crystal & symmetry & system & experimental value & theory & remark & result \\
\hline
Cr₃B₄ & Immm & - & - & LDA & - & near-Fermi-level density of states (DOS, window half-width ≈ 0.2 eV) 0.663 states/eV per atom \\
YPd2Sb & Fm-3m & - & - & mBEEF & - & V/N 19.2 A^3/atom \\
CF₃I & Cmce & pressurized to 1 GPa & - & HSE06+D3(BJ) & - & computed band-gap energy 4.51 eV \\
rhombohedral AgSbTe₂ & - & - & AgSbTe2 (alloy, Fm-3m): longitudinal speed of sound = 2.758 km/s (97% dense, ultrasonic pulse-echo), transverse speed of sound = 1.629 km/s (97% dense, ultrasonic pulse-echo) & PBEsol & - & v_L (polycrystal) 3.463 km/s; shear sound speed (polycrystalline) 1.679 km/s; Debye temperature from elastic constants 187.4 K \\
NbTe₂ & Pa3̄ & - & - & LDA & doubtful: it includes the strain energy of another functional's geometry & relative energy vs. the C2/m polymorph 414.5 meV/atom \\
HfSnS₄ & P3̄m1 & - & - & r2SCAN+D3(BJ) & - & V/N 22.7 A^3/atom \\
ZrPtS₄ & C2/m & - & - & LDA & - & m_e* 0.82 m₀ \\
PdPt₄ & C2/m & - & - & PBEsol & - & V/N 14.9 A^3/atom \\